First-principles data

* MgZn3S2Se2(11-20) surface in P3m1, film thickness 3.9 Å: DFT (PBEsol) computed bandgap energy 3.01 eV
* Zr2CN in P4/mmm: PW91 density of states within about 0.4 eV of the Fermi energy 0.254 states/eV per atom, mixing energy relative to ZrN and ZrC in the Fm-3m structure -47.95 meV per atom
* Hg2ZnS2Se(11-20) surface in P3m1, film thickness 8.3 Å: DFT (PBE) ionization energy 5.67 eV
* HfZrTa2O8 in I-4: MACE-MPA-0 (machine-learned potential) formation energy -3.09 eV per atom
* KNaSe in F-43m, (110) surface, 7.7 Å film: HSE06@PBE computed minimum direct band gap 2.695 eV
* PdPtSe2S2 in P-1, sheet, 1 layer: DFT (LDA) EA 4.36 eV
* SnAsSe3 in R-3, 2D sheet, 1L: rev-vdW-DF2 avg. NN distance r_NN 2.504 Å, distance between the outermost atomic planes 3.621 Å, unit-cell parameter a 6.934 Å
* GeSb2S2Te2 in R3m: DFT (LDA) computed bandgap energy 0.54 eV
* Al3PAs2(11-20) surface in P3m1, film thickness 4.0 Å: PBE+D3(BJ) EA 3.71 eV
* ordered Ga0.75Al0.25As in P-42m, Fe_Ga (site 2 of 2), -1.2% biaxial strain in the (001) plane, 1/12 doping: WC (remark: doubtful: the moment doesn't fit the electron count, so bands are partly filled on this k-mesh) total spin moment per cell 3.889 Bohr magnetons, max. atomic spin moment m_s 2.861 Bohr magnetons
* zinc telluride(110) surface, film thickness 4.4 Å: HSE06@PBE EA 2.74 eV; vs measured: ZnTe (F-43m): electron affinity 3.5 eV (300 K)
* PdSeS(001) surface in P2_1/c, film thickness 11.1 Å: DFT (PBEsol) computed bandgap energy 0.00 eV; vs measured: bulk PdSeS (alloy, Pbca): band gap 0.65 eV